{"compound": "tetragonal Cr2CeSi2C", "space_group": "P4/mmm, no. 123", "system": "(101)-oriented surface", "method": "r2SCAN", "work function Φ [eV]": 4.32}
{"compound": "orthorhombic Pd5Ce3Si", "space_group": "Imma, no. 74", "method": "r2SCAN", "enthalpy of formation [eV per atom]": -0.87}
{"compound": "Li2TiO3", "space_group": "C2/m", "experiment": "Li2TiO3 (C2/c): volume 8.86 Å³/atom (diffraction)", "method": "r2SCAN", "average volume per atom [Å³/atom]": 8.8}
{"compound": "monoclinic Ti3PbO7", "space_group": "P21/m, no. 11", "method": "HSE06", "calculated minimum vertical gap between the valence and conduction bands [eV]": 3.67}
{"compound": "monoclinic Al2Fe8Ge", "space_group": "C2/m, no. 12", "method": "r2SCAN", "mass density [g/cm^3]": 7.04, "decomposition energy (negative if stable) [meV per atom]": 37, "cohesive energy [eV per atom]": 4.52, "Fermi-level density of states [per eV per atom]": 0.52}
{"compound": "C49 TiSi2", "space_group": "Cmcm, no. 63", "method": "linear response in r2SCAN", "electron-phonon coupling constant λ": 0.20}
{"compound": "triclinic Zr5Mg2O12", "space_group": "P-1, no. 2", "method": "r2SCAN", "mass density [g/cm^3]": 5.20, "decomposition energy (negative if stable) [meV per atom]": 44, "cohesive energy [eV per atom]": 7.01}
{"compound": "Sm-type Li", "method": "Meep, on r2SCAN", "wire-grid PER at 193 nm [dB]": -15.0, "transmission of the wire grid at 193 nm [%]": 2}
{"compound": "tetragonal PbCaTe2", "space_group": "P4/mmm, no. 123", "method": "Boltzmann equation in r2SCAN", "relative coherence contribution to the lattice thermal conductivity at room temperature (BTE, r2SCAN) [%]": 4.44, "maximum-to-minimum directional phonon thermal conductivity ratio at room temperature from the r²SCAN functional": 1.09, "κ_lat along the lowest-conductivity axis (T = 300 K, r²SCAN) [W m-1 K-1]": 2.22, "mean phonon Γ/ω (r2SCAN, 300 K) [%]": 4.0, "average lattice thermal conductivity at room temperature from the Boltzmann transport equation with r2SCAN [W m-1 K-1]": 2.28}
{"compound": "rhombohedral HfSr4O6", "space_group": "R-3c, no. 167", "method": "r2SCAN", "mass density [g/cm^3]": 6.02, "decomposition energy (negative if stable) [meV per atom]": 66, "cohesive energy [eV per atom]": 6.00}
{"compound": "hexagonal AlPt2Pa", "space_group": "P63/mmc, no. 194", "method": "r2SCAN", "average volume per atom [Å³/atom]": 18.9}
{"compound": "orthorhombic Mn4TbSi2", "space_group": "Cmmm, no. 65", "system": "(010)-oriented surface", "method": "r2SCAN", "γ_surf [J/m²]": 1.78}
{"compound": "orthorhombic InGdO3", "space_group": "Pnma, no. 62", "system": "temperature: 300", "method": "r2SCAN", "Γ_4ph/Γ_total of heat-carrying phonons at room temperature (r2SCAN, BTE) [%]": 22.2, "phonon mean free path at 50% cumulative lattice thermal conductivity at room temperature (BTE, r2SCAN) [nm]": 4.9}
{"compound": "Cs2CdSnO4", "space_group": "I-4", "method": "r2SCAN", "average volume per atom [Å³/atom]": 21.2}
{"compound": "cubic RhReTi2", "space_group": "Fm-3m, no. 225", "method": "r2SCAN", "shear modulus μ [GPa]": 113, "Young's modulus [GPa]": 291}
{"compound": "K3Ta3O6(BO3)2", "space_group": "P-62m", "method": "at 0 K, r2SCAN", "maximum rij^S [pm/V]": 0.87, "maximum ratio of clamped n³r to the dielectric constant in the field direction [pm/V]": 0.32, "clamped n³r along the optimal direction [pm/V]": 6.4}
{"compound": "ScHf2NbCo8", "space_group": "R3m", "method": "r2SCAN", "mass density [g/cm^3]": 9.96, "decomposition energy (negative if stable) [meV per atom]": 43, "cohesive energy [eV per atom]": 5.29, "Fermi-level density of states [per eV per atom]": 0.70}
{"compound": "monoclinic Pd2AcSi2", "space_group": "C2/c, no. 15", "method": "r2SCAN", "average volume per atom [Å³/atom]": 20.0}
{"compound": "cubic Fe4CoZnO8", "space_group": "F-43m, no. 216", "system": "temperature: 300, mass of: Fe, mass: 30.0", "method": "Boltzmann equation in the hybrid HSE06, with Fe's mass set to 30", "remark": "without scattering by spins", "κL along b at room temperature (BTE, HSE06, one element's mass modified) [W m-1 K-1]": 20.51, "HSE06 phonon thermal conductivity in the c direction at room temperature from the Boltzmann transport equation with the mass of one atomic species changed [W m-1 K-1]": 20.51}
{"compound": "rhombohedral Sn3SrTe4", "space_group": "R-3m, no. 166", "system": "temperature: 600, bands: hse06, carriers: holes, doping: 19", "method": "perturbation theory (r2SCAN)", "ion-clamped dielectric constant passed to AMSET": 19.5}
{"compound": "orthorhombic CaBaF4", "space_group": "Cmc21, no. 36", "system": "(061)-oriented surface", "method": "r2SCAN+rVV10", "γ_surf [J/m²]": 0.59}
{"compound": "monoclinic MgLaSrSbO6", "space_group": "Pc, no. 7", "method": "r2SCAN", "shear modulus μ [GPa]": 81, "Young's modulus [GPa]": 203}
{"compound": "Ga4GeSb2Te", "space_group": "I-42m", "method": "HSE06", "smallest HSE06 direct gap between the first and second conduction bands near the band edge (up to 5 eV) [eV]": 0.43}
{"compound": "monoclinic In2F3", "space_group": "C2/m, no. 12", "method": "Boltzmann equation in r2SCAN+rVV10", "mean relative phonon linewidth at room temperature (BTE, r2SCAN) [%]": 9.41}
{"compound": "monoclinic VNaCs2O4", "space_group": "P21/m, no. 11", "method": "r2SCAN+rVV10", "enthalpy of formation [eV per atom]": -2.43}
{"compound": "Ba3Pd6Pb5", "space_group": "Immm", "method": "PBEsol", "mass density [g/cm^3]": 10.18, "decomposition energy (negative if stable) [meV per atom]": 23, "Fermi-level density of states [per eV per atom]": 0.60}
{"compound": "hexagonal Ir7B3", "space_group": "P63mc, no. 186", "method": "r2SCAN", "average volume per atom [Å³/atom]": 12.1}
{"compound": "Rb4RuO5", "space_group": "C2", "system": "(100) surface", "method": "r2SCAN", "γ_surf [J/m²]": 0.37}
{"compound": "MgNi3O6", "space_group": "P-1", "method": "r2SCAN", "mass density [g/cm^3]": 4.85, "decomposition energy (negative if stable) [meV per atom]": 34, "cohesive energy [eV per atom]": 4.66}
{"compound": "orthorhombic CClF3", "space_group": "Cmc21, no. 36", "method": "rev-vdW-DF2", "mass density [g/cm^3]": 2.10, "decomposition energy (negative if stable) [meV per atom]": 17}
{"compound": "Ca2CdN2", "space_group": "I4/mmm", "method": "r2SCAN", "shear modulus μ [GPa]": 47, "Young's modulus [GPa]": 119}
{"compound": "Ti2NbO6", "space_group": "P42/mnm", "method": "G0W0@r2SCAN", "band narrowing at EF from r2SCAN to G0W0 [%]": 7, "occupied band width W_occ (G0W0 starting from r²SCAN) [eV]": 0.36, "G0W0 quasiparticle weight at the Fermi level (r2SCAN starting point)": 0.531}